Q: What does DFT-LDA give for orthorhombic Mn1 P1 Pd1 (No. 59) (90° spin-spiral state)?
A: The largest on-site spin moment is 1.234 μB.

Task: estimate the r²SCAN result for monoclinic In1 N8 Sc6 Y1 (No. 12) (ε_biax = +1% in the (001) plane).
Answer: conduction-band effective mass 0.32 mₑ

Q: What does r2SCAN+D3(BJ) give for CH6F6N3P (R-3m)?
A: The volume is 9.0 Å^3/atom.
When it is measured, the volume is 9.95 Å³/atom (diffraction).

Task: estimate the r²SCAN result for tetragonal cadmium(II) oxide (No. 131) (remark: doubtful).
Answer: density ρ 6.587 g cm⁻³
In the lab, CdO (Fm-3m) shows a density of 8.15 g/cm³ (293 K, crystalline).

Task: estimate the TASK result for hexagonal tungsten telluride (No. 187) (ε_biax = -1% in the (0001) plane).
Answer: hole eff. mass (directional harmonic avg.) 0.585 mₑ

Q: What does r²SCAN give for CoPd2IrGe8 (C2) (at 3 GPa)?
A: The lattice parameter a is 5.842 Å, the unit-cell edge length b is 11.30 Å, the c is 5.779 Å, the density ρ is 9.095 g cm⁻³, the mean distance to the closest neighbouring atom is 2.496 Å and the shortest Ir–neighbor distance in the first coordination shell is 2.558 Å.

Q: What does GGA-PBEsol give for monoclinic Al3 Li7 (No. 12) (using the Ag7Al3 cell parameters)?
A: The theoretical band gap Eg is 0.00 eV.

Q: What does MACE-MPA-0 (machine-learned potential) give for monoclinic Ag1 Hg1 In1 Te3 (No. 8)?
A: The enthalpy of formation is -0.27 eV/atom.

Task: estimate the BLYP+U+SOC result for cubic La1 Mg2 Sr1 (No. 225).
Answer: electronic DOS in a window of about ±0.2 eV centered on the Fermi energy 1.062 states/eV per atom

Q: What does DFT-LDA give for tetragonal As1 Bi1 W1 (No. 139)?
A: The electronic DOS in a window of about ±0.2 eV centered on the Fermi energy is 0.716 states/eV per atom.

Task: estimate the r²SCAN result for MgGeP2 (I-42d) (+3% biaxial strain in the (001) plane, other dimensions held) (remark: doubtful).
Answer: conduction-band effective mass 0.37 mₑ

Q: What does DD-PBE0 give for tetragonal Br6 Cs2 Hg1 Pd1 (No. 139) (uniaxial strain ∥ [100]: -2%)?
A: The theoretical band gap Eg is 2.48 eV.

Q: What does HSE give for rhombohedral B1 Pt4 (No. 166)?
A: The electronic DOS in a window of about ±0.2 eV centered on the Fermi energy is 0.460 states/eV per atom.

Task: estimate the r²SCAN result for tetragonal Pd2 Si2 Ti1 Zr1 (No. 115) (ordered P-4m2 structure with 33% unlike-atom pairs).
Answer: volume 18.5 Å^3/atom

Q: What does SCAN+rVV10 give for trigonal In2 S2 Se3 Zn2 (No. 164)?
A: The hole eff. mass (directional harmonic avg.) is 0.989 mₑ.

Q: What does DFT-LDA give for La2PdCuO6 (R-3) (remark: doubtful: it includes the strain energy of another functional's geometry)?
A: The enthalpy of formation is -2.38 eV/atom.

Task: estimate the HSE result for cubic Ag1 Al1 Pt1 Sc1 (No. 216).
Answer: theoretical band gap Eg 0.00 eV

Q: What does HSE give for kesterite-type Cu2HgSnSe4?
A: The theoretical band gap Eg is 0.43 eV.
Experiment gives Cu2HgSnSe4 (tetragonal, I-42m) a band gap of 0.17 eV.

Q: What does optB86b-vdW give for tetragonal Ga2 Ir2 La1 (No. 139)?
A: The electronic DOS in a window of about ±0.2 eV centered on the Fermi energy is 0.460 states/eV per atom.

Q: What does LAK give for Mg2SnS4 (Fd-3m) (remark: doubtful)?
A: The hole eff. mass (directional harmonic avg.) is 0.512 mₑ.

Q: What does GGA-PBEsol give for RuPd4PtSi3 (Amm2)?
A: The ΘD (elastic) is 339.3 K.

Task: estimate the GGA-PBEsol result for trigonal Al2 Cu1 Pt3 (No. 156).
Answer: compression modulus 190 GPa

Q: What does r²SCAN give for orthorhombic strontium metaniobate (No. 51)?
A: The strong optical absorption onset E_onset at 10 μm⁻¹ is 3.548 eV, the power reflection coefficient at 589 nm is 17.33 %, the index of refraction n for 589 nm light is 2.426, the extinction coefficient κ (λ = 589 nm) is 0.000, the index of refraction n for 193 nm light is 1.583 and the extinction coefficient κ (λ = 193 nm) is 1.048.

Task: estimate the GFN1-xTB (tight binding) result for orthorhombic tungsten(IV) selenide (No. 31) (at 8 gigapascals).
Answer: volume 17.5 Å^3/atom
In the lab, WSe2 (P63/mmc) at ambient pressure shows a volume of 20.15 Å³/atom (diffraction).

Q: What does r²SCAN give for monoclinic Au8 Fe2 Nb1 (No. 12)?
A: The electronic DOS in a window of about ±0.4 eV centered on the Fermi energy is 0.514 states/eV per atom, the spin polarisation of the electronic states near the Fermi level is -21.93 % and the largest on-site spin moment is 3.282 μB.

Task: estimate the r²SCAN result for tetragonal Ge3 Ir1 Sr1 (No. 107) (uniaxial strain ∥ [110]: +1.5%).
Answer: lattice parameter a 4.505 Å, c 10.06 Å, density ρ 8.097 g cm⁻³, mean distance to the closest neighbouring atom 2.608 Å, shortest Sr–neighbor distance in the first coordination shell 3.278 Å and largest Sr–ligand distance in the first coordination shell 3.554 Å

Q: What does HSE give for rhombohedral Ag1 Ca2 Cl6 Li1 (No. 146) (at 1.5 gigapascals)?
A: The volume is 23.9 Å^3/atom.

Task: estimate the rev-vdW-DF2 result for trigonal Ag2 Co2 In3 Sb3 (No. 156).
Answer: electronic DOS in a window of about ±0.2 eV centered on the Fermi energy 0.600 states/eV per atom

Task: estimate the r²SCAN result for TiV3Mn4 (C2/m) (remark: doubtful: it includes the strain energy of another functional's geometry).
Answer: enthalpy of formation -0.15 eV/atom

Task: estimate the r²SCAN result for CaIn2Po4 (I422).
Answer: conduction-band effective mass 0.18 mₑ

Q: What does GGA-PBEsol give for trigonal As2 O6 Ra1 (No. 162)?
A: The compression modulus is 113 GPa.

Task: estimate the GGA-PBEsol result for monoclinic Be1 Mg1 Mn2 Te4 (No. 8).
Answer: theoretical band gap Eg 0.99 eV